Computed values

- ordered GaTe<sub>0.5</sub>S<sub>0.5</sub> (P4/mmm), at a pressure of 1 GPa: DFT (LDA) density of electronic states g(E) within roughly 0.2 eV on either side of the Fermi level 0.349 states/eV per atom, mean carrier speed at the Fermi energy 8.921 10⁵ m/s
- NbRu2Al3 (P4/mmm): DFT (LDA) density of electronic states g(E) within roughly 0.2 eV on either side of the Fermi level 0.717 states/eV per atom
- WRe<sub>2</sub>S<sub>6</sub> (P-6m2): DFT-r2SCAN density of electronic states g(E) within roughly 0.2 eV on either side of the Fermi level 0.691 states/eV per atom
- In (I4/mmm), +3% uniaxial strain along [001], other dimensions held: TM density of electronic states g(E) within roughly 0.2 eV on either side of the Fermi level 0.417 states/eV per atom, mean carrier speed at the Fermi energy 16.00 10⁵ m/s
- ZnTe (P6<sub>3</sub>/mmc): DFT-PBEsol density of electronic states g(E) within roughly 0.2 eV on either side of the Fermi level 0.288 states/eV per atom, mean carrier speed at the Fermi energy 5.646 10⁵ m/s, relative energy E<sub>rel</sub> vs. the P63mc (form 1) polymorph 255.5 meV atom⁻¹
- RuAg<sub>6</sub>Pd<sub>2</sub> (Immm): DFT-r2SCAN (remark: doubtful) density of electronic states g(E) within roughly 0.2 eV on either side of the Fermi level 0.501 states/eV per atom, max. atomic spin moment m<sub>s</sub> 2.045 Bohr magnetons
- CaMn<sub>2</sub>Sb<sub>2</sub> (P-3m1), +3% (0001) biaxial strain, out-of-plane dimension fixed: DFT-r2SCAN (remark: not the ground state) density of electronic states g(E) within roughly 0.2 eV on either side of the Fermi level 0.512 states/eV per atom, spin polarization ratio near the Fermi energy -10.19 %, max. atomic spin moment m<sub>s</sub> 4.118 Bohr magnetons; vs experimental value: unstrained CaMn2Sb2 (P-3m1): ordered moment = 3.4 μB (for Mn, neutron diffraction)
- Ca<sub>2</sub>Ni<sub>4</sub>AgBi<sub>3</sub> (P-4m2), lattice fixed to that of Ca<sub>2</sub>Ni<sub>4</sub>AgSb<sub>3</sub>: DFT-PBEsol (remark: doubtful) density of electronic states g(E) within roughly 0.2 eV on either side of the Fermi level 0.515 states/eV per atom
- FeRuPt<sub>4</sub>Ni<sub>4</sub> (P4mm), (110) in-plane biaxial strain of +0.75%: DFT-r2SCAN density of electronic states g(E) within roughly 0.2 eV on either side of the Fermi level 0.980 states/eV per atom, spin polarization ratio near the Fermi energy -42.10 %, max. atomic spin moment m<sub>s</sub> 3.125 Bohr magnetons
- VHg (R-3m): WC (remark: not the ground state) density of electronic states g(E) within roughly 0.2 eV on either side of the Fermi level 1.423 states/eV per atom, mean carrier speed at the Fermi energy 2.682 10⁵ m/s, max. atomic spin moment m<sub>s</sub> 0.000 Bohr magnetons
- Sr<sub>3</sub>ScPt<sub>4</sub> (P4/mmm): HSE03 (remark: doubtful) density of electronic states g(E) within roughly 0.2 eV on either side of the Fermi level 0.337 states/eV per atom
- K2MoF6 (P-3m1): DFT-PBEsol density of electronic states g(E) within roughly 0.2 eV on either side of the Fermi level 0.836 states/eV per atom, spin polarization ratio near the Fermi energy 100 %, max. atomic spin moment m<sub>s</sub> 1.667 Bohr magnetons